Calculated properties

| compound | symmetry | system | functional | remark | result | experiment |
|---|---|---|---|---|---|---|
| TlLa₁₆Ir₁₅O₄₈ (011̄) surface | P1̄ | - | r²SCAN | - | VBM depth below vacuum 3.4 eV | - |
| HfSnN₂ (101̄1) surface | R3m | - | r²SCAN+rVV10 | may be polar | surface energy γ 0.8 J/m^2 | - |
| TlGa₈Br₈Cl₇ | P1 | - | rev-vdW-DF2 | - | ΔHf -0.9 eV atom⁻¹ | - |
| GdW₃(N₃)₂₄ | P3 | - | r²SCAN+rVV10 | - | B0 11 GPa | - |
| Nb₃S₂ | I4/mmm | - | r²SCAN+D4 | - | E_exfol 26.4 meV/Å²; exfoliation energy excluding the vdW contribution 8.9 meV/Å² | - |
| ZnAl2Te2Se2 | C2 | - | the study of doping limits (r²SCAN+rVV10, against HSE06's band edges) | - | p-type Fermi level limit above Ev 0.59 eV; E_CBM − E_pin for n-type doping 0.44 eV; lower of the n-type and p-type doping limits 0.44 eV | - |
| Y₂ThIr₉ | R3̄m | - | r²SCAN | - | modulus of elasticity in shear 70 GPa; Young's modulus E 191 GPa | - |
| YNiPt₂ | P6₃/mmc | elements: metals | r²SCAN | - | E_form of the lowest-energy stoichiometric antisite pair 0.49 eV | - |
| ordered Ta₀.₈Nb₀.₂Re (001) surface | Pm | - | r²SCAN | - | surface energy γ 3.2 J/m^2 | - |
| Ba₈Ga₃ (511̄) surface | C2/m | - | r²SCAN+rVV10 | - | workfunction 2.6 eV | - |
| Sm₂O₂(CO₃) | C2/c | - | r²SCAN | - | ion-clamped dielectric constant 3.56; lowest optical phonon frequency ω_opt(Γ) 51 cm⁻¹; top of the phonon spectrum at Γ with the LO–TO correction applied 1592 cm⁻¹ | - |
| Sc₃Bi₂I₂ | R3̄m | - | r²SCAN+D4 | - | B0 29 GPa | - |
| Li₃DyAs₂ | P3̄m1 | - | r²SCAN | - | ρ 5.31 g/cm³; energy above the convex hull of competing phases -4 meV per atom | - |
| Cs₂NaYH₃F₃ | R3̄m | - | HSE | - | calculated smallest direct band-gap energy Eg,dir 4.18 eV; calculated Eg (with SOC) 4.18 eV | - |
| Bi₄Ti₃O₁₂ | I4̄3d | - | r²SCANh | - | mean atomic volume 16 A^3/atom | Bi4Ti3O12 (Fmmm): volume 12.97 Å³/atom (diffraction) |
| Al₅P₃Te₃ (101̄0) surface | P6₃ | - | r²SCAN | - | VBM depth below vacuum 5.6 eV | - |
| Ca₂ZrO₄ (010) surface | Pmc2₁ | - | r²SCAN | - | surface energy γ 1.1 J/m^2 | - |
| TlZr₂AsSe₂ | R3̄m | - | r²SCAN+rVV10 | - | ρ 7.21 g/cm³; energy above the convex hull of competing phases -4 meV per atom; cohesive energy Ec 5.06 eV atom⁻¹; density of states at the Fermi energy 0.25 per eV per atom | - |
| KNaBiS2 | Pc | neutral Bi vacancy | r²SCAN+rVV10 | - | vacancy-induced change in total magnetic moment 1 Bohr magnetons | - |
| KGaTa₃WTe₄ | Immm | - | r²SCAN+rVV10 | - | ΔHf -0.5 eV atom⁻¹ | - |
| Y2Ge2O7 | C2/m | - | r²SCAN | - | ΔHf -2.8 eV atom⁻¹ | - |
| ordered RhIn₀.₅Ga₀.₅ (331) surface | Fm3̄m | - | r²SCAN+rVV10 | - | surface energy γ 1.6 J/m^2 | - |
| chalcopyrite CuAlTe₂ (110) surface | - | - | r²SCAN+rVV10 | - | semilocal ionization energy 4.99 eV; χ (semilocal DFT) 3.29 eV | - |
| Pd2AuAl | P4/mbm | - | r²SCAN | - | ΔHf -0.6 eV atom⁻¹ | - |
| FeTh8Ru7Te8 | F-43m | - | r²SCAN+rVV10 | - | mean atomic volume 24 A^3/atom | - |
| BaAlTaO₅ | Cmce | H interstitial defect | r²SCAN | - | relaxation volume of one H interstitial 4.7 Å^3; net cell magnetic moment change ΔM for one added H atom 0.00 Bohr magnetons | - |
| TlLa₄AlTiTa₄O₂₀ | P2₁ | - | r²SCAN | - | modulus of elasticity in shear 69 GPa; Young's modulus E 178 GPa | - |
| Ti₃W(PO₄)₆ | R3 | - | r²SCAN+U+rVV10 | - | modulus of elasticity in shear 40 GPa; Young's modulus E 95 GPa | - |
| HfCoCuSn (110) surface | F4̄3m | - | r²SCAN | - | surface energy γ 1.5 J/m^2 | - |
| Mg₃Ga₂Te₄O₁₈ | P321 | - | r²SCAN | - | ΔHf -1.7 eV atom⁻¹ | - |
| ScTi₂W₂NiCu₃ | I4mm | - | r²SCAN | - | signed spin polarisation of the current (majority +, minority −) 0.00 %; minimum plasma frequency over all directions 2.28 eV; largest principal value of the plasma frequency tensor 4.03 eV; ρλ 14.2 10⁻¹⁶ Ω m²; (ρλ)_min (best transport axis) 11.2 10⁻¹⁶ Ω m²; ρλ along the worst axis 30.5 10⁻¹⁶ Ω m² | - |
| Zn(NH₂)F | P2₁2₁2₁ | - | HSE | - | magnetic moment per atom 0.0 μB per atom | - |